Computed values

At the r²SCAN level, IrO2 [P42/mnm] shows a density of states N(E) averaged over approximately E<sub>F</sub> ± 0.2 eV of 0.469 states/eV per atom.
At the PBE level, In<sub>14</sub>Ni<sub>6</sub>CoZr<sub>9</sub> [Fm-3m, No. 225] shows a lattice parameter a of 13.39 Å.
According to PBEsol, tungsten trisulphide [Pm-3m, No. 221] (+3% (001) biaxial strain) has a calculated energy gap of 0.00 eV.
At the WC level, fcc copper shows a density of states N(E) averaged over approximately E<sub>F</sub> ± 0.2 eV of 0.302 states/eV per atom and a mean magnitude of the group velocity on the Fermi surface of 10.77 10⁵ m/s.
At the PBE level, Ni<sub>2</sub>Co<sub>2</sub>Zr<sub>3</sub>Si<sub>5</sub> [Pmm2, No. 25] (lattice parameters set to Ti<sub>3</sub>Co<sub>2</sub>Ni<sub>2</sub>Si<sub>5</sub> values) shows a mean nearest-neighbour distance of 2.350 Å and an average Zr-site bond length (10 nearest neighbors) of 2.656 Å.
At the PBE+D4+SOC level, ordered Cd<sub>0.5</sub>Zn<sub>0.5</sub>S [P-4m2, No. 115] shows a volume of 22.1 Å³/atom.
According to PBEsol, Ti<sub>2</sub>CaSrO<sub>6</sub> [Cmcm, No. 63] (+1% (001) biaxial strain) (remark: doubtful: differences from other cells or methods may come from unequal k-meshes, smearings or other settings) has a conduction-band effective mass of 0.68 mₑ.
At the PBEsol level, ZnAgPt<sub>2</sub> [Pmmm, No. 47] (+1% (100) biaxial strain) shows a lowest zone-center optical phonon frequency (negative if imaginary) of 72.63 cm-1.
As measured, NaBiS2 (alloy, Fm-3m) has a band gap of 1.4 eV (nanostructure, optical absorption). According to GW (G0W0@PBE), sodium bismuth disulfide [R-3m, No. 166] (+1.6% (0001) biaxial strain) has a calculated energy gap of 2.01 eV.
At the LDA level, γ-MoC [P-6m2] (remark: without LO-TO splitting) shows a top zone-centre optical mode of 632 cm-1.
At the WC level, ordered Hf<sub>0.5</sub>Zr<sub>0.5</sub>Si [P2<sub>1</sub>/m, No. 11] shows a density of states N(E) averaged over approximately E<sub>F</sub> ± 0.2 eV of 0.236 states/eV per atom.
At the EAM (force field) level, CuTa [P4/nmm, No. 129] (remark: doubtful: it relaxed to a cell whose proportions differ from the given one's by over 8%) shows a polycrystalline shear modulus in the Voigt-Reuss-Hill approximation of 30.29 GPa, a polycrystalline Young's modulus (Hill) of 83.34 GPa, an elastic stiffness constant C<sub>11</sub> of 116.9 GPa, an elastic stiffness constant C<sub>12</sub> of 111.1 GPa, an elastic stiffness constant C<sub>13</sub> of 101.9 GPa and an elastic stiffness constant C<sub>33</sub> of 145.7 GPa.